{"formula": "SrYScTe4", "sg": "P2/m", "case": "(111) surface", "xc": "the study of adsorption in HSE06+D4 (starting from r²SCAN's structures)", "adsorption energy of CO by HSE06+D4 [eV]": -0.78}
{"formula": "ZnMoO4", "sg": "P-1", "xc": "an optimally tuned hybrid with spin-orbit coupling", "theoretical band gap [eV]": 6.23, "measured": "optical gap 3.96 eV (roughly, as the cut-off of a 2 mm thickness, at an unstated temperature, by optical transmission, on a single crystal)"}
{"formula": "Mg14CdAl", "sg": "P-6m2, no. 187", "xc": "r²SCAN", "formation energy [eV/atom]": -0.01}
{"formula": "Sb4Se3", "sg": "R-3m", "xc": "r²SCAN+D4", "shear modulus [GPa]": 19, "Young's modulus [GPa]": 48}
{"formula": "Mg26GeSe27", "sg": "Fm-3m", "xc": "r²SCANh", "net magnetic moment [μB/atom]": 0.00}
{"formula": "Rb3KO2", "sg": "C2/m, no. 12", "case": "missing O atom (VO)", "xc": "r²SCAN, against HSE06's band edges", "O vacancy's donor level below the conduction-band bottom [eV]": 0.60, "defect's deepest level, from the nearer band edge [eV]": 0.60}
{"formula": "LiTaO2", "sg": "P63/mmc, no. 194", "xc": "r²SCAN", "remark": "no self-trapped carrier was found", "hole self-trapping energy [eV]": 0.00}
{"formula": "CaFeO2", "sg": "P-421m, no. 113", "xc": "r²SCAN", "bulk modulus [GPa]": 103}
{"formula": "cubic Zn2Ti3O8", "case": "neutral missing O atom (VO), in the oxygen-rich limit", "xc": "r²SCAN", "formation energy [eV]": 5.31}
{"formula": "Co2GaGe2", "sg": "P-3m1, no. 164", "xc": "r²SCAN", "elongation of the equilibrium shape": 1.04, "flatness of the equilibrium shape": 1, "share of the equilibrium shape on its main form of face [%]": 38, "mean surface energy of the equilibrium shape [J/m²]": 1.22, "formation energy of a 5 nm particle [eV per atom]": 0.060, "sphericity of the equilibrium shape": 0.91}
{"formula": "Ca2Ti3O8", "sg": "C2/m, no. 12", "case": "temperature: 300", "xc": "Boltzmann equation in PET-MAD, on a structure that the potential relaxed and DFT didn't", "share of the lattice thermal conductivity that is tunnelling between modes at 300 K by the Boltzmann equation in a learned potential [%]": 25.00, "share of the heat-carrying phonons' scattering that is by four-phonon collisions at 300 K by the Boltzmann equation in a learned potential [%]": 16.0, "free path beyond which half of the heat is carried at 300 K by the Boltzmann equation in a learned potential [nm]": 12.7, "lattice thermal conductivity along a at 300 K by the Boltzmann equation in a learned potential [W/(m K)]": 2.92, "lattice thermal conductivity along b at 300 K by the Boltzmann equation in a learned potential [W/(m K)]": 3.74, "lattice thermal conductivity along c at 300 K by the Boltzmann equation in a learned potential [W/(m K)]": 3.93}
{"formula": "SbAsS3", "sg": "Pnma, no. 62", "xc": "r²SCAN+D4", "formation energy [eV/atom]": -0.21}
{"formula": "Rb3GeTe3(11-1) slab", "sg": "C2/c, no. 15", "xc": "r²SCAN+rVV10", "surface energy [J/m2]": 0.29}
{"formula": "Sc16H", "sg": "P-3m1, no. 164", "case": "NM calculation", "xc": "r²SCAN", "theoretical band gap [eV]": 0.00}
{"formula": "CsGdMgS3", "sg": "Cmcm, no. 63", "xc": "r²SCAN", "theoretical band gap [eV]": 3.17}
{"formula": "Li2PdSb", "sg": "Fm-3m", "case": "(110) surface", "xc": "r²SCAN+rVV10", "work function [eV]": 3.80}
{"formula": "Ca5Sb2Te2", "sg": "C2/m, no. 12", "xc": "r²SCAN+rVV10", "net magnetic moment [μB/atom]": 0.00}
{"formula": "Pt3SnBi5(0001) slab", "sg": "P31m, no. 157", "xc": "RPBE", "adsorption energy of O by RPBE [eV]": 1.48, "adsorption energy of CO by RPBE [eV]": -0.01, "adsorption energy of O less that of CO by RPBE [eV]": 1.49}
{"formula": "La4ZnTe3", "sg": "Cmmm", "xc": "r²SCAN+rVV10", "shear modulus [GPa]": 27, "Young's modulus [GPa]": 69}
{"formula": "CaMgPb(101) slab", "sg": "Pnma, no. 62", "xc": "r²SCAN", "surface energy [J/m2]": 0.72}
{"formula": "Ag8Hg4Sn3TcSe16", "sg": "Cm, no. 8", "xc": "r²SCAN+rVV10", "density [g/cm³]": 6.46, "energy above competing phases [meV/atom]": 74, "cohesive energy [eV/atom]": 2.99}
{"formula": "ErZr2Fe9(02-21) slab", "sg": "R-3m, no. 166", "xc": "r²SCAN", "surface energy [J/m2]": 2.20}
{"formula": "WFeB(001) slab", "sg": "Pnma, no. 62", "xc": "r²SCAN", "work function [eV]": 4.28}
{"formula": "Cu3FeS4", "sg": "P3m1, no. 156", "xc": "HSE", "remark": "the magnetic order is undecided", "largest atomic moment [μB]": 3.42, "magnetisation [T]": 0.01, "lead of parallel spins over the best other order [meV per magnetic atom]": -74}
{"formula": "Ta7S12", "sg": "Pnnm", "xc": "r²SCAN+rVV10, with faces that a learned potential relaxed and DFT didn't", "formation energy of a 5 nm particle, from slabs that a learned potential relaxed and DFT didn't [eV per atom]": -1.077}
{"formula": "10H-zinc sulphide(11-20) slab", "sg": "P63mc, no. 186", "xc": "r²SCAN", "ionization energy [eV]": 6.35, "measured": "ZnS (phase not stated): ionisation energy 7.6 eV"}
{"formula": "Pr2PdO4", "sg": "Cmce", "xc": "r²SCANh", "remark": "4f levels left out", "theoretical band gap [eV]": 1.05}
{"formula": "Sr2(CN2)Cl2", "sg": "C2/m", "xc": "r²SCAN+rVV10", "density [g/cm³]": 3.26, "energy above competing phases [meV/atom]": -38, "cohesive energy [eV/atom]": 5.28}
{"formula": "Ge2Se3", "sg": "P21/c, no. 14", "xc": "r²SCAN+rVV10", "formation energy [eV/atom]": -0.24}
{"formula": "Ti3TcZn2", "sg": "P4/mmm", "xc": "r²SCAN", "remark": "the magnetic order is undecided", "net magnetic moment [μB/atom]": 0.09}
{"formula": "tetragonal Mo2B", "sg": "I4/mcm", "case": "(001) surface", "xc": "the study of adsorption in HSE06+D4 (starting from r²SCAN's structures)", "adsorption energy of H by HSE06+D4 [eV]": -1.21}
{"formula": "ThTaGe2(102) slab", "sg": "Pnma, no. 62", "xc": "r²SCAN+rVV10", "surface energy [J/m2]": 1.63}